Calculated properties

HSE06@PBE gives ZnSiN2 (P3m1) a theoretical band gap of 2.07 eV. HSE06@PBE predicts that B-tantalum pentoxide (C2/c) ((010) plane strained biaxially by +2.25%) has a theoretical smallest direct gap of 5.003 eV. When unstrained Ta2O5 (Amm2) is measured, the band gap is 4.0 eV (powder, diffuse reflectance). DFT (PBEsol) gives Cs2Sn2Cl3Br3 (Pmm2) (remark: doubtful: the result may have an error that comes from the set-up or the analysis) an electron effective mass of 0.22 m_e. PBE+D3(BJ) predicts that Sc2Se2Te (R3m) ((0001) plane strained biaxially by -1.5%) (remark: without LO-TO splitting) has a highest zone-center phonon of 281 cm-1. DFT (PBEsol) predicts that maricite sodium manganese phosphate (Pnma) ((100) plane strained biaxially by -1%) (remark: not the ground state) has a volume of 11.7 Å³/atom. Experiment gives unstrained NaMnPO4 (Pnma) a volume of 11.46 Å³/atom (diffraction). DFT (PBE) predicts that Nb2MoRu9 (P4/mmm) has a volume of 14.6 Å³/atom. MACE-MPA-0 (machine-learned potential) gives Ge3S2Te (I4/mmm) a lowest optical phonon at the zone centre (negative if imaginary) of -120.8 cm⁻¹. DFT (PBEsol) gives Pt10PbSnSi2 (Pmmm) a lattice constant a of 3.969 Å, a lattice constant b of 7.083 Å, a lattice constant c of 7.953 Å, a density of 17.33 g/cm³, a mean distance to the nearest neighbour of 2.541 Å and a shortest distance from Pb to its first shell of neighbours of 2.871 Å. MACE-MPA-0 (machine-learned potential) gives GdLuO3 (P3m1) a formation energy of -3.66 eV/atom. DFT (PBE) predicts that lithium metagermanate (Cmc2_1) ((010) plane strained biaxially by +0.5%) has a longest distance from O to its first shell of neighbours of 1.972 Å and a strain normal to the (010) plane of -0.347 %. HSE06@PBE gives MgSnO2 (P2_1/m) a theoretical band gap of 2.60 eV. DFT (PBE) predicts that TaSbO5 (C2/m) has a formation energy of -2.05 eV/atom. DFT-LDA predicts that Ga2SeS (P-6m2) ((0001) plane strained biaxially by -3.6%) has a volume of 21.1 Å³/atom. r2SCAN meta-GGA gives K3NaSe2O6 (P-3) a volume of 17.1 Å³/atom. rSCAN gives TaNbTiN3 (P-62c) a density of states within about 0.4 eV of the Fermi level of 0.245 states/eV per atom. DFT (PBEsol) predicts that SnSi11 (P-4m2) has a theoretical smallest direct gap of 0.206 eV. DFT (PBEsol) gives CaMg2PBi (P3m1) ((11-20) plane strained biaxially by +3.6%) (remark: without LO-TO splitting) a highest zone-center phonon of 275 cm-1. DFT-LDA predicts that wurtzite mercury selenide has a volume of 28.9 Å³/atom. In experiments on HgSe (F-43m), the volume is 28.07 Å³/atom (diffraction). DFT (PBEsol) gives LiCa2Mg (Fm-3m) ((001) plane strained biaxially by -1%) a theoretical band gap of 0.00 eV. r2SCAN meta-GGA gives silicon carbide (F-43m) (same cell size and shape as GeC) a Poisson's ratio (Hill average) of 0.031, a longitudinal speed of sound in a polycrystal of 11.04 km/s, a transverse speed of sound in a polycrystal of 7.685 km/s and an elastic Debye temperature of 1088 K. Experimentally, unstrained SiC (3C, F-43m) has a Debye temperature of 1200 K. Experimentally, unstrained SiC (cubic, F-43m) has a longitudinal speed of sound of 11.2 km/s. Experimentally, unstrained SiC (phase not stated) has a transverse speed of sound of 7485 m/s (ceramic). Experimentally, unstrained SiC (β, cubic, F-43m) has a Poisson's ratio of 0.16 (polycrystal, CVD material). PBE+D3 predicts that AlGa3O6 (R3) ((10-10)-plane biaxial strain: +1.6%, cell clamped out of plane) (remark: doubtful) has a hole mass (harmonic mean over directions) of 1.443 m_e. PET-OMat-S (machine-learned potential) predicts that CoCu (P4/mmm) has a volume of 11.4 Å³/atom. DFT-LDA predicts that CuCo2O4 (Fd-3m) (+1.6% biaxial strain in the (001) plane) has a largest spin moment on one atom of 0.238 μB. DFT (PBE) gives Sn2Sb2Se5 (Cm) a volume of 29.4 Å³/atom. DFT (PBEsol) gives TaSi4C5 (P3m1) a formation energy of -0.10 eV/atom. DFT (PBEsol) gives sodium ferrite (R-3m) (under uniaxial strain of +1.6% in the [0001] direction, other dimensions fixed) a density of states within about 0.2 eV of the Fermi level of 0.812 states/eV per atom, a mean Fermi velocity of 0.501 10⁵ m/s, a spin polarisation near the Fermi level of -100 % and a largest spin moment on one atom of 0.938 μB. In experiments on unstrained NaFeO2 (β, Pna21), the ordered moment is 4.2 μB (for Fe, 290 K). DFT (PBE) gives In5AlN6 (Pmm2) (remark: without LO-TO splitting) a highest zone-center phonon of 640 cm-1. PBE+U gives Mn3Cu2TeO8 (R-3m) a theoretical gap between filled and empty bands at the mesh's k-points, which can be wider than the band gap (0 if under 0.1 eV) of 0.00 eV. r2SCAN meta-GGA predicts that LuCo7O12 (Immm) has a magnetic moment of 0.10 μB/atom. vdW-DF gives HfNbC2 (P4/mmm) a density of states within about 0.2 eV of the Fermi level of 0.317 states/eV per atom, a mean Fermi velocity of 6.724 10⁵ m/s, a shear modulus (Hill average) of 190.4 GPa, a Young's modulus (Hill average) of 457.6 GPa, an elastic constant C11 of 499.4 GPa and an elastic constant C12 of 154.1 GPa. optB88-vdW predicts that tantalum disilicide (I4/mmm) has a lowest optical phonon at the zone centre (negative if imaginary) of 252.5 cm⁻¹. r2SCAN+rVV10 predicts that WSeTe (P3m1) (at 2 GPa) has a volume of 22.3 Å³/atom.